First-principles data

formula & symmetry & case & experimental value & method & remark & result \\
\hline
VOBrI & - & free-standing 2D crystal & - & GGA-PBE & - & maximum atom-resolved spin moment 1.068 Bohr magnetons \\
ordered W$_{0.5}$Mo$_{0.5}$Te$_{2}$ & P2$_{1}$/m & +3% uniaxial deformation along [100] & - & PBE+D3(BJ) & - & volume 24.7 Å3/atom \\
ordered Hf$_{0.2}$Ti$_{0.8}$Se$_{2}$ & P$\bar{3}$m1 & (0001) in-plane biaxial strain of +2.4% & - & PW91 & - & DOS near E$_{F}$ (about ±0.4 eV) 0.292 states/eV per atom \\
C$_{3}$Si & P6$_{3}$mc & - & - & GW (G0W0 from PBE) & - & calculated energy band gap 2.95 eV \\
WTaS$_{4}$ (tungsten tantalum sulfide) & P$\bar{6}$m2 & - & - & rev-vdW-DF2 & - & formation energy from the elements -1.07 eV atom⁻¹ \\
ordered Ga$_{0.5}$Al$_{0.5}$N & Pmn2$_{1}$ & (001) in-plane biaxial strain of +1.6% & - & HSE06@PBE & - & calculated lowest direct band-gap energy E$_{dir}$ 3.847 eV \\
ordered Ga$_{0.5}$Al$_{0.5}$P$_{0.5}$Sb$_{0.5}$ & P3m1 & +1.12% shear, axes [1$\bar{1}$00] and [0001] & - & MACE-MPA-0 (machine-learned potential) & without LO-TO splitting & top zone-centre optical mode 407 cm-1 \\
phenacite-type Ge$_{3}$N$_{4}$ & - & +2.4% uniaxial deformation along [1$\bar{1}$00] & - & HSE06@PBE & - & calculated energy band gap 3.46 eV \\
LiInS2 & P3m1 & - & - & GGA-PBEsol & - & electron band mass 0.18 m_e \\
tetragonal PbTiO$_{3}$ & - & (110) in-plane biaxial strain of +2% & unstrained PbTiO3 (P4mm): volume = 12.63 Å³/atom (diffraction) & optB88-vdW & - & volume 13.4 Å3/atom \\
ordered MoS$_{0.25}$Se$_{1.75}$ & Cm & +1.6% uniaxial deformation along [010] & - & DFT-LDA & doubtful & electron band mass 0.54 m_e \\
In2PSb & P-4m2 & - & - & GGA-PBE & - & formation energy from the elements -0.13 eV atom⁻¹ \\
NaAl2NbO6 & P4mm & - & - & DFT-LDA & doubtful: it relaxed to a cell whose proportions differ from the given one's by over 8% & electron band mass 0.38 m_e \\
ZrTi3Si3Ge & Pm & -1.6% biaxial strain in the (001) plane & - & GGA-PBEsol & - & distance from Zr to its farthest first-shell neighbor 2.924 angstrom; out-of-plane strain normal to (001) 1.494 % \\
In2AlP2As & I-4m2 & - & - & MACE-MPA-0 (machine-learned potential) & without LO-TO splitting & top zone-centre optical mode 378 cm-1 \\
γ-CuI & F$\bar{4}$3m & - & band gap = 3.1 eV (zincblende) & GW (G0W0 from PBE) & - & calculated lowest direct band-gap energy E$_{dir}$ 1.876 eV \\
AlTaO$_{4}$ (aluminum tantalum oxide) & C2/m & -2.25% uniaxial deformation along [010] & - & r²SCAN & - & hole effective mass m$_{h}$* harmonically averaged over directions 2.623 m_e; strain energy 6.163 meV per atom; σ$_{uniaxial}$ (tensile > 0) -7.254 GPa \\
ordered In$_{0.5}$Ga$_{0.5}$Se$_{0.5}$Te$_{0.5}$ & Fmmm & (001) in-plane biaxial strain of +2.25% & - & r²SCAN & - & a-axis length 6.733 angstrom; unit-cell parameter b 12.02 angstrom; lattice constant c 11.70 angstrom; D$_{calc}$ 5.485 g/cm³; average nearest-neighbor distance 2.729 angstrom; shortest Ga–neighbor distance in the first coordination shell 2.443 angstrom \\
Cd2HgSe3 & I-4m2 & - & - & Stillinger-Weber (force field) & - & min. optical phonon freq. at Γ (imag. as negative) 65.95 cm-1 \\
YSc$_{2}$N$_{3}$ (yttrium scandium nitride) & Immm & - & - & GGA-PBEsol & - & polycrystalline shear modulus in the Voigt-Reuss-Hill approximation 145.7 GPa; E$_{Hill}$ 349.9 GPa; Poisson's ratio (Voigt–Reuss–Hill average) 0.201; v$_{L}$ (polycrystal) 8.822 km s⁻¹; isotropic aggregate V$_{S}$ 5.397 km s⁻¹; Debye temperature Θ$_{D}$ from the average sound velocity 770.2 K \\
InBPAs & R3m & - & - & PET-MAD-S 1.6 (machine-learned potential) & - & min. optical phonon freq. at Γ (imag. as negative) 44.01 cm-1 \\
TlInS$_{2}$-II & R$\bar{3}$m & - & TlInS2 (layered, C2/c): band gap = 2.28 eV (fundamental absorption edge) & GW (G0W0 from PBE) & - & calculated energy band gap 1.00 eV \\
PbGe$_{3}$Se$_{4}$ & Pm & (001) plane strained biaxially by +3%, remaining dimensions unchanged & - & r²SCAN+rVV10 & - & electron band mass 0.32 m_e \\
Cs$_{2}$PbCdBr$_{6}$ (cesium lead cadmium bromide) & Pmm2 & - & - & DFT-LDA & - & a-axis length 5.613 angstrom; unit-cell parameter b 11.01 angstrom; lattice constant c 5.643 angstrom; D$_{calc}$ 5.070 g/cm³; average nearest-neighbor distance 2.940 angstrom; shortest Pb–neighbor distance in the first coordination shell 2.816 angstrom \\